First-principles data

Task: estimate the r2SCAN+DMFT at 600 K with a fixed double counting, paramagnetic, with an assumed rate for phonons result for Mn6AlGe in P4/mmm, no. 123.
Answer: electrical resistivity at 600 K from dynamical mean-field theory 182 uOhm cm and DMFT thermopower in the paramagnetic state at 600 K 4 uV/K

Task: estimate the DFT (r2SCAN) result for witherite (barium carbonate) in Pnma, no. 62.
Answer: a-axis lattice thermal conductivity at room temperature (r2SCAN, phonon BTE) 2.38 W/mK, κ_ph(300 K) parallel to b from the Peierls–Boltzmann equation at the r²SCAN level 2.64 W/mK, κ_ph ∥ c (300 K, BTE, r2SCAN) 2.61 W/mK, cutoff MFP giving half of the total lattice thermal conductivity at room temperature by the BTE with the r2SCAN meta-GGA 13.0 nm, isotope-pure κ_ph at room temperature, averaged over directions (BTE, r2SCAN) 2.56 W/mK and 4ph scattering rate Γ_4ph normalised by the total rate for heat-carrying modes at room temperature (BTE with r2SCAN force constants) 18.5 %
When it is measured, the thermal conductivity is 2.3 W/(m K) (polycrystal, 99% dense, 308 K, steady state).